First-principles data

Sc₂GaAlO₆ (scandium gallium aluminum oxide) in Cm, monoclinic, at a pressure of 2.5 GPa / PBE0 / calculated band gap 6.24 eV
NaNbO₃ (sodium niobium oxide) in R3m, rhombohedral / hybrid DFT (HSE06) / calculated band gap 3.75 eV; vs measured: NaNbO3 (Pbcm): band gap 3.4 eV (approximate typical value)
Ni-Al compound NiAl in P3̄m1, trigonal / r2SCAN+rVV10 / calculated band gap 0.00 eV; vs measured: NiAl (CsCl structure, Pm-3m): band gap 0 eV (metallic, no gap)
ordered Si₀.₅Ge₀.₅ in P3̄m1, trigonal, uniaxial strain ∥ [0001]: -4.5%, transverse dimensions constant / B3LYP / calculated band gap 1.21 eV; vs measured: Si0.5Ge0.5 (alloy, amorphous): optical gap 1.43 eV (film, hydrogenated a-Si,Ge:H, about 50 at.% Ge, magnetron sputtered, Tauc plot)
ordered Sc₀.₈In₀.₂N in I4/m, tetragonal, under biaxial strain of -2.4% in the (100) plane, other dimensions fixed / DFT (PBE) / calculated band gap 0.94 eV
Lu₂InGaO₆ (lutetium indium gallium oxide) in P6̄m2, hexagonal / HSE06@PBE / calculated band gap 3.75 eV
NaAuH₂O₂ in Pm, monoclinic / PBE+D4 / calculated band gap 0.00 eV
MgGeO₂ in Pm, monoclinic, lattice parameters set to MgSnO₂ values / DFT (LDA) / calculated band gap 1.79 eV
willemite-II Si₃N₄ in I4̄3d, cubic, [111] axis strained uniaxially by -1.5% / HSE06@PBE / calculated band gap 5.44 eV; vs measured: unstrained Si3N4 (amorphous): band gap 5.0 eV (298 K)
Tl₂ZnTiS₄ (thallium zinc titanium sulfide) in C2/m, monoclinic / DFT (PBE) / calculated band gap 0.45 eV
AlP (aluminum phosphide) in P6₃mc, hexagonal, lattice parameters set to AlAs values / PBEsol+D3(BJ) / calculated band gap 1.94 eV; vs measured: unstrained AlP (F-43m): band gap 2.5 eV (0 K)
ZrGeSiO₆ in P2, monoclinic / DFT (PBEsol) / calculated band gap 4.58 eV
ordered Mg₀.₅Cd₀.₅Br₂, free-standing 2D crystal / DFT (r2SCAN) / calculated band gap 4.10 eV
3R-MoSe₂, (0001) plane strained biaxially by +2% / GFN1-xTB (tight binding) / calculated band gap 0.78 eV; vs measured: MoSe2 (R3m): optical gap 1.54 eV (nanostructure, 1 layer, photoluminescence)
Mn-Pt-Pd compound Mn₅Pt₂Pd₃ in P2/m, monoclinic, (010) plane strained biaxially by +3.6% / DFT (r2SCAN) / calculated band gap 0.00 eV
anatase-type SnO₂ / WC / calculated band gap 1.20 eV; vs measured: SnO2 (phase not stated): band gap 3.6 eV (macroscopic bulk)
RuFe2Ni in P4/mmm, at 15 GPa / DFT (LDA) / calculated band gap 0.00 eV
SiO2 in Pna21, +2.4% uniaxial strain along [010] / HSE06@PBE / calculated band gap 7.44 eV; vs measured: unstrained SiO2 (phase not stated): band gap 9.0 eV (indirect)
Co-Cu-Al compound Co₂CuAl₂ in R3̄m, rhombohedral, (0001) plane strained biaxially by -1.2% / DFT (PBEsol) / calculated band gap 0.00 eV
InGa₃SeS₃ in P3m1, trigonal / GW (G0W0 from PBE) / calculated band gap 2.07 eV
Pb₃Zr₂TiO₉ (lead zirconium titanium oxide) in Cm, monoclinic, uniaxial strain ∥ [001]: +2.25%, transverse dimensions constant / DFT (PBE) / calculated band gap 2.89 eV
ZnO (zinc oxide) in F4̄3m, cubic / HSE06@PBE / calculated band gap 2.44 eV; vs measured: band gap 3.27 eV (zinc blende)
kochkarite (PbBi₄Te₇), at a pressure of 4 GPa / GLLB-SC / calculated band gap 0.66 eV; vs measured: PbBi4Te7 (P-3m1) at ambient pressure: band gap 0.2 eV
SrPbTi2O6 in Fm-3m / DFT (r2SCAN) / calculated band gap 2.36 eV; vs measured: Pb0.5Sr0.5TiO3 (alloy): optical gap 3.55 eV (film)